Calculated properties

According to r²SCAN, ordered Mg0.8Zn0.2O (R-3m) (+0.8% (0001) biaxial strain) has a mean atomic volume of 9.5 Å³ per atom. According to r²SCAN+D4, ordered In0.25Al0.75P (Cm) has a mean atomic volume of 21.5 Å³ per atom. At the r²SCAN level, PbSi5 (C2/m) shows a mean atomic volume of 22.9 Å³ per atom. According to optB88-vdW, IrRh (R-3m) has a mean atomic volume of 14.3 Å³ per atom. According to PBEsol, PbSn3Se4 (Cmmm) has a mean atomic volume of 26.7 Å³ per atom. According to SG4, BaMg4GeSi2 (P4/mmm) has a mean atomic volume of 22.4 Å³ per atom. At the HSE06 level, Cs2AuCdI (P4/nmm) shows a mean atomic volume of 49.0 Å³ per atom. At the PBEsol level, ZrRuFeSi (Imm2) shows a mean atomic volume of 13.6 Å³ per atom. According to SevenNet-l3i5 (machine-learned potential), Ni3B (R-3c) has a mean atomic volume of 9.8 Å³ per atom. When Ni3B (Pnma) is measured, the volume is 9.48 Å³/atom (293 K, diffraction). According to vdW-DF-cx, CuHg2GaSe2S2 (P1) has a mean atomic volume of 23.9 Å³ per atom. According to rMS-RPBEl, LaInN (P4/nmm) has a mean atomic volume of 27.3 Å³ per atom. According to r²SCAN+D3(BJ)-ATM, B4 MgSe has a mean atomic volume of 26.0 Å³ per atom. At the PET-OMat-S (machine-learned potential) level, TiSi2C3 (P3m1) shows a mean atomic volume of 11.4 Å³ per atom. At the r²SCAN level, HfRh2Zn (Pmmm) shows a mean atomic volume of 15.2 Å³ per atom. According to PBEsol, CdIn4P4S (R3m) has a mean atomic volume of 25.3 Å³ per atom. According to SCAN+rVV10, rutile IrO2 has a mean atomic volume of 10.6 Å³ per atom. As measured, it has a volume of 10.68 Å³/atom (diffraction).